Simulation summary

We ran PBEsol on Ge2Sb2Te5 (Cm) and found that its a is 13.34 Å, its lattice parameter b is 6.007 Å, its c-axis lattice parameter is 9.428 Å, its ρ$_{calc}$ is 6.346 g cm⁻³, its mean NN distance is 2.846 Å and its β (conventional cell) is 134.7 °. As measured, Ge2Sb2Te5 (trigonal, P-3m1) has a density of 6.35 g/cm³ (single crystal, X-ray density).
We ran r2SCAN on rhombohedral Ga$_2$Al$_3$PSb$_4$ (R3m) (under biaxial strain of -1% in the (0001) plane) and found that its a is 4.216 Å, its c-axis lattice parameter is 52.46 Å, its ρ$_{calc}$ is 4.555 g cm⁻³, its mean NN distance is 2.558 Å, its smallest first-neighbour distance of gallium is 2.608 Å and its maximum first-shell Ga–neighbour separation r$_{max}$ is 2.644 Å.
We ran PBE on orthorhombic GeAs$_2$S$_2$Te$_2$ (Imm2) and found that its a is 5.441 Å, its lattice parameter b is 5.663 Å, its c-axis lattice parameter is 12.47 Å, its ρ$_{calc}$ is 4.684 g cm⁻³ and its mean NN distance is 2.478 Å.
We ran PBE+D3(BJ) on trigonal ReMoS$_2$Te$_2$ (P3m1) (under biaxial strain of +1% in the (0001) plane) and found that its a is 3.310 Å, its c-axis lattice parameter is 12.74 Å, its ρ$_{calc}$ is 8.260 g cm⁻³, its mean NN distance is 2.507 Å, its smallest first-neighbour distance of molybdenum is 2.416 Å and its maximum first-shell Mo–neighbour separation r$_{max}$ is 2.709 Å.
When InAlSb2 (I-42d) (+3% biaxial strain in the (001) plane) is calculated with PBEsol, the a is 6.529 Å, the c-axis lattice parameter is 12.25 Å, the ρ$_{calc}$ is 4.901 g cm⁻³, the mean NN distance is 2.735 Å, the smallest first-neighbour distance of aluminum is 2.697 Å and the maximum first-shell Al–neighbour separation r$_{max}$ is 2.697 Å.
We ran PBEsol on orthorhombic Ca$_3$In$_2$As$_4$ (Pnnm) (under biaxial strain of -3% in the (010) plane) and found that its a is 6.322 Å, its lattice parameter b is 16.34 Å, its c-axis lattice parameter is 4.196 Å, its ρ$_{calc}$ is 4.977 g cm⁻³, its mean NN distance is 2.717 Å and its smallest first-neighbour distance of arsenic is 2.609 Å. Experimentally, Ca3In2As4 (Pnnm) has a = 6.595 Å (crystal structure determination, on the paper's own axes). Experimentally, unstrained Ca3In2As4 (orthorhombic) has a density of 4.69 g/cm³ (calculated from X-ray cell).
When rhombohedral Pb$_3$CdSSe$_3$ (R3m) (under biaxial strain of -1% in the (0001) plane) is calculated with PBEsol, the a is 4.160 Å, the c-axis lattice parameter is 41.45 Å, the ρ$_{calc}$ is 8.042 g cm⁻³, the mean NN distance is 2.921 Å, the smallest first-neighbour distance of cadmium is 2.838 Å and the maximum first-shell Cd–neighbour separation r$_{max}$ is 2.839 Å.
We ran PBEsol on HfTi2Ni2Si3 (Pm) (+1% biaxial strain in the (001) plane) and found that its a is 4.656 Å, its lattice parameter b is 3.715 Å, its c-axis lattice parameter is 6.606 Å, its ρ$_{calc}$ is 6.962 g cm⁻³, its mean NN distance is 2.372 Å and its smallest first-neighbour distance of silicon is 2.266 Å.
We ran PBEsol on HfTiVN3 (I4mm) (-2.4% biaxial strain in the (001) plane) and found that its a is 2.959 Å, its c-axis lattice parameter is 13.07 Å, its ρ$_{calc}$ is 9.268 g cm⁻³, its mean NN distance is 2.049 Å, its smallest first-neighbour distance of titanium is 2.002 Å and its maximum first-shell Ti–neighbour separation r$_{max}$ is 2.325 Å.
When TmFe₆Ga₆ (Immm) is calculated with PBE, the a is 5.017 Å, the lattice parameter b is 8.478 Å and the c-axis lattice parameter is 8.638 Å.
When rhombohedral Zr$_4$WC$_5$ (R$\bar{3}$m) (under biaxial strain of -1% in the (0001) plane) is calculated with r2SCAN, the a is 3.241 Å, the c-axis lattice parameter is 40.41 Å, the ρ$_{calc}$ is 8.250 g cm⁻³, the mean NN distance is 2.288 Å, the smallest first-neighbour distance of carbon is 2.220 Å and the maximum first-shell C–neighbour separation r$_{max}$ is 2.343 Å.
We ran PBE on cubic perovskite BaNbO$_3$ (at 6 GPa) and found that its a is 4.082 Å, its ρ$_{calc}$ is 6.795 g cm⁻³, its mean NN distance is 2.210 Å and its mean distance between the niobium site and the 6 closest atoms is 2.041 Å. Experiment gives BaNbO3 (Pm-3m) at ambient pressure a = 4.039 Å (diffraction).